Computed values

Within HISS+SOC, SrCaZnAs2 (Cmc21, no. 36) is found to have a calculated widest band gap in the vicinity of the Fermi level of 1.573 eV and a calculated gap between the highest occupied and lowest unoccupied levels of 1.573 eV.
CsAlTe3 (P21/c) was studied in DD-PBE0, where its calculated widest band gap in the vicinity of the Fermi level equals 2.557 eV and its calculated gap between the highest occupied and lowest unoccupied levels equals 2.557 eV.
Within LDA, the S_O defect in perovskite BaSnO3 (16.7% S) is found to have a calculated widest band gap in the vicinity of the Fermi level of 0.593 eV and a calculated gap between the highest occupied and lowest unoccupied levels of 0.593 eV. Measurements on undoped BaSnO3 (cubic perovskite, Pm-3m) find a band gap of 2.95 eV (single crystal, optical transmission).
Within SOGGA, the neutral Br_i defect in Ca2HgBr6 (C2/m, no. 12) (27-atom cell) is found to have a calculated widest band gap in the vicinity of the Fermi level of 1.128 eV and a calculated gap between the highest occupied and lowest unoccupied levels of 0.000 eV.
The S_O defect in Al2CO (I-42d, no. 122) (1 in 8) was studied in DD-RSH-CAM, where its calculated widest band gap in the vicinity of the Fermi level equals 2.706 eV and its calculated gap between the highest occupied and lowest unoccupied levels equals 2.706 eV.
Mg2Zn4S5Se (Cm, no. 8) was studied in HSE06, where its calculated widest band gap in the vicinity of the Fermi level equals 3.227 eV and its calculated gap between the highest occupied and lowest unoccupied levels equals 3.227 eV.
Within AM05, GaAlSb2 (C222) is found to have a calculated widest band gap in the vicinity of the Fermi level of 0.640 eV and a calculated gap between the highest occupied and lowest unoccupied levels of 0.640 eV.
InGa2TeSe2 (P1, no. 1) was studied in AK13, where its calculated widest band gap in the vicinity of the Fermi level equals 1.587 eV and its calculated gap between the highest occupied and lowest unoccupied levels equals 1.587 eV.
orthorhombic MgSiN2 (Pna21, no. 33) was studied in DD-RSH-CAM, where its calculated widest band gap in the vicinity of the Fermi level equals 6.491 eV and its calculated gap between the highest occupied and lowest unoccupied levels equals 6.491 eV. In experiments on it, the band gap is 5.6 eV (X-ray emission and absorption).
The neutral Ge_Si defect (site 1 of 2) in ordered Ge0.6Si0.4 (I-4m2, no. 119) (30-atom cell) was studied in HSE06, where its calculated widest band gap in the vicinity of the Fermi level equals 0.978 eV and its calculated gap between the highest occupied and lowest unoccupied levels equals 0.978 eV. In experiments on Ge0.6Si0.4 (alloy, amorphous), the optical gap is 1.53 eV (film, hydrogenated (about 10 at.% H), E04 gap (absorption 10^4 cm-1), photothermal deflection spectroscopy).
Within r²SCAN+D3(BJ)-ATM, the In_Ga defect (next to 2 As and 2 P) in Ga2Al4P3As3 (Pmm2, no. 25) (1 in 4) is found to have a calculated widest band gap in the vicinity of the Fermi level of 1.675 eV and a calculated gap between the highest occupied and lowest unoccupied levels of 1.675 eV.
A neutral O vacancy (site 2 of 4) in Pb2HfTiO6 (Cm) (30-atom cell) was studied in PBEsol0 (remark: doubtful), where its calculated widest band gap in the vicinity of the Fermi level equals 2.217 eV.
Within HSE06, NiO (R-3m, no. 166) is found to have a calculated widest band gap in the vicinity of the Fermi level of 4.520 eV, a calculated gap between the highest occupied and lowest unoccupied levels of 4.520 eV and a maximum spin magnetic moment on a single atom of 1.700 Bohr magnetons. Measurements on it find a band gap of 3.5 eV (4 K, optical reflectivity) and an ordered moment of 2 μB (rhombohedral, for Ni, neutron diffraction).
Bi substituting for Sb (11-fold site) in Ti2Ru3Sb2 (R3m) (1 in 14) was studied in HSE06, where its calculated widest band gap in the vicinity of the Fermi level equals 1.103 eV and its calculated gap between the highest occupied and lowest unoccupied levels equals 1.103 eV.
Within HSE06, the Cd_Cu defect in AgCu2PS4 (I-42m, no. 121) (1 in 8) is found to have a calculated widest band gap in the vicinity of the Fermi level of 2.162 eV and a calculated gap between the highest occupied and lowest unoccupied levels of 0.000 eV.
LaBS3 (C2/m) was studied in r²SCAN+D4+SOC, where its calculated widest band gap in the vicinity of the Fermi level equals 2.244 eV and its calculated gap between the highest occupied and lowest unoccupied levels equals 2.244 eV. Experimentally, LaBS3 (Pna21) has a band gap of 2.9 eV (powder, diffuse reflectance).
Within HSE06, Cd substituting for Hg in Ag2HgSnSSe3 (Cm) (1 in 4) is found to have a calculated widest band gap in the vicinity of the Fermi level of 0.589 eV and a calculated gap between the highest occupied and lowest unoccupied levels of 0.589 eV.
Mg2Zn4Se3Te3 (Cm, no. 8) was studied in DSH, where its calculated widest band gap in the vicinity of the Fermi level equals 2.708 eV and its calculated gap between the highest occupied and lowest unoccupied levels equals 2.708 eV.
The I_Cl defect in Cs2SnCl4Br2 (I4/mmm, no. 139) (1 in 16) was studied in HSE06, where its calculated widest band gap in the vicinity of the Fermi level equals 2.956 eV and its calculated gap between the highest occupied and lowest unoccupied levels equals 2.956 eV.
The C_Si defect (7-fold site) in Fe3Al2Si3 (P-1, no. 2) (4.17% C) was studied in EV93, where its calculated widest band gap in the vicinity of the Fermi level equals 0.316 eV and its calculated gap between the highest occupied and lowest unoccupied levels equals 0.316 eV. In the lab, undoped Fe3Al2Si3 (P-1) shows a band gap of 0.18 eV (polycrystal, Arrhenius plot of resistivity).
CdHg3S3Se (R3m) was studied in HSE06, where its calculated widest band gap in the vicinity of the Fermi level equals 0.315 eV and its calculated gap between the highest occupied and lowest unoccupied levels equals 0.315 eV.
Within HSE06, SrPdBi2O6 (R3, no. 146) is found to have a calculated widest band gap in the vicinity of the Fermi level of 2.218 eV and a calculated gap between the highest occupied and lowest unoccupied levels of 2.218 eV.
Within r²SCANh, stannite-type Cu2HgGeS4 is found to have a calculated widest band gap in the vicinity of the Fermi level of 0.925 eV and a calculated gap between the highest occupied and lowest unoccupied levels of 0.925 eV. When Cu2HgGeS4 (high-temperature orthorhombic, Pmn21) is measured, the band gap is 1.6 eV.
CsGaBr4 (Pnma, no. 62) was studied in DD-RSH-CAM, where its calculated widest band gap in the vicinity of the Fermi level equals 6.666 eV and its calculated gap between the highest occupied and lowest unoccupied levels equals 6.666 eV.